{"formula": "PtIr7Ge7Si", "sg": "Cm", "xc": "DFT-PBE", "remark": "doubtful: it includes the strain energy of another functional's geometry", "energy of formation [eV per atom]": -0.31}
{"formula": "Co₆Pd", "sg": "P3̄m1, no. 164", "case": "+1.5% biaxial strain in the (0001) plane", "xc": "WC", "density of states within about 0.4 eV of the Fermi level [states/eV per atom]": 0.956, "spin polarisation near the Fermi level [%]": -56.23, "largest spin moment on one atom [μB]": 1.738}
{"formula": "Y₁₂Co₆Pb", "sg": "Im3̄, no. 204", "xc": "DFT-PBE", "energy of formation [eV per atom]": -0.27}
{"formula": "BSbO₄", "sg": "I4̄, no. 82", "xc": "DFT-PBEsol", "lowest optical phonon at the zone centre (negative if imaginary) [cm⁻¹]": 169.2, "mean electronic relative permittivity": 3.521, "long-wavelength refractive index (mean over directions)": 1.876, "birefringence (extraordinary less ordinary index)": 0.043}
{"formula": "ordered Hf₀.₃₇₅Ti₀.₆₂₅N", "sg": "P4/mmm, no. 123", "xc": "BLYP", "remark": "doubtful: it includes the strain energy of another functional's geometry", "energy of formation [eV per atom]": -1.64}
{"formula": "CrFeGa2", "sg": "P4/mmm", "case": "+1.6% uniaxial strain along [110]", "xc": "DFT-PBE", "net moment [μB per atom]": 0.00}
{"formula": "InBAs₂", "sg": "P3m1, no. 156", "xc": "DFT-PBEsol", "density of states within about 0.2 eV of the Fermi level [states/eV per atom]": 0.182}
{"formula": "Cs₂NaInCl₆", "sg": "Fm3̄m, no. 225", "case": "+1.6% biaxial strain in the (001) plane", "xc": "optB88-vdW", "theoretical smallest direct gap [eV]": 2.811, "experiment": "unstrained Cs2NaInCl6 (Fm-3m): optical gap 4.9 eV (powder, UV-vis absorption)"}
{"formula": "W₂ZrN₃", "sg": "P3m1, no. 156", "xc": "PET-OMAD-S (machine-learned potential)", "volume [Å³ per atom]": 12.6}
{"formula": "rock-salt YSe", "xc": "AM05", "density of states within about 0.2 eV of the Fermi level [states/eV per atom]": 0.496, "mean Fermi velocity [10⁵ m/s]": 8.478, "Drude plasma energy (mean over directions) [eV]": 6.498, "resistivity times mean free path, ρλ (mean over directions) [10⁻¹⁶ Ω m²]": 10.55}
{"formula": "Y₂SnSiO₇", "sg": "Cm, no. 8", "xc": "r2SCAN+rVV10", "remark": "doubtful", "hole mass (harmonic mean over directions) [m_e]": 3.984}
{"formula": "ordered CoNiGe₀.₅Si₁.₅", "sg": "Pm, no. 6", "case": "-1% biaxial strain in the (001) plane", "xc": "optB86b-vdW", "density of states within about 0.2 eV of the Fermi level [states/eV per atom]": 0.365, "energy relative to the unstrained cell [meV/atom]": 2.416, "mean in-plane stress, positive in tension [GPa]": -3.119}